Calculated properties

In (P6$_{3}$/mmc, no. 194) by PBEsol -> DOS near E$_{F}$ (about ±0.4 eV) 0.455 states/eV per atom
HfSiO$_{4}$ (Cmmm, no. 65) by r2SCAN -> electron band mass 0.54 mₑ
ZnIn$_{2}$S$_{4}$, freestanding sheet, bilayer, one layer rotated by 180°, S directly above Zn by PBE+D3(BJ) -> interlayer binding energy of the bilayer 0.493 J m⁻²
Hf2N2IBr, sheet, two layers, parallel, I over Br by r²SCAN+rVV10 -> calculated E$_{gap}$ 0.82 eV
ordered Ba$_{0.5}$Sr$_{0.5}$F$_{2}$ (P4/mmm, no. 123), superlattice, 1/1 stacking by PBE -> electron band mass 0.54 mₑ
Al$_{2}$B$_{2}$N$_{2}$AsP (P3m1, no. 156), superlattice, 1/1 stacking by PBE -> density 3.590 g/cm^3, mean NN distance 1.790 Å, lattice parameter along the a axis 3.221 Å, lattice constant c 10.79 Å, mean P–neighbor distance (3 nearest neighbors) 2.006 Å, mean As–neighbor distance (3 nearest neighbors) 2.044 Å
In$_{2}$AlNSb$_{2}$ (I$\bar{4}$m2, no. 119) by PBEsol (remark: doubtful: the average over energy may be far from the value at the Fermi level itself, and can even change the other way) -> DOS near E$_{F}$ (about ±0.4 eV) 0.280 states/eV per atom
BaSrZrTiO6 (Pm), 1 + 1 superlattice by r2SCAN -> average volume per atom 13.6 Å³/atom
VTe2, sheet, two layers, parallel, Te over a hollow by rev-vdW-DF2 -> net magnetic moment μ 0.30 μ_B/atom
MoSeTe, freestanding sheet, bilayer, one layer rotated by 180°, Se directly above Mo by LDA -> interlayer binding energy of the bilayer 0.248 J m⁻²
GaP by GFN1-xTB (tight binding) -> average volume per atom 22.5 Å³/atom [expt.: volume = 20.24 Å³/atom (diffraction)]
Zr3Nb3Hg2 (R32), 1 + 1 superlattice by SevenNet-0 (machine-learned potential) -> Debye temperature Θ$_{D}$ from the average sound velocity 206.1 K